We ran rigid-ion Morse (force field) on SnO2 (space group P6222, no. 180) (remark: without LO-TO splitting) and found that its highest zone-center phonon is 902 cm-1. In experiments on SnO2 (rutile (cassiterite), P42/mnm), the highest zone-centre phonon is 773 cm⁻¹ (Raman).